compound	symmetry	system	functional	average electron effective mass [m0]	lab value
ZnTe	-	biaxially strained by -1% in the (001) plane	LDA	0.09	unstrained ZnTe (F-43m): electron mass 0.13 m_e
rhombohedral AlBN$_{2}$	R3m, #160	-	GLLB-SC	0.45	-
orthorhombic Al$_{2}$NP	Pmc2$_{1}$, #26	-	WC	0.24	-
CaSiF6	Fm-3m	-	vdW-DF-C09	0.57	-
zinc-blende CdSe	F$\bar{4}$3m, #216	-	LDA	0.05	CdSe (F-43m): electron mass 0.119 m_e (film, doped, 10.5 nm, 4.2 K, cyclotron resonance)
Cs$_{2}$AgSbCl$_{6}$ double perovskite	Fm$\bar{3}$m, #225	biaxially strained by +2.4% in the (111) plane	WC	0.36	-
cubic K$_{2}$Te	Fm$\bar{3}$m, #225	biaxially strained by -1% in the (001) plane	PBE	0.29	-
rhombohedral ScGaN$_{2}$	R$\bar{3}$m, #166	at 4 GPa	TASK	0.50	-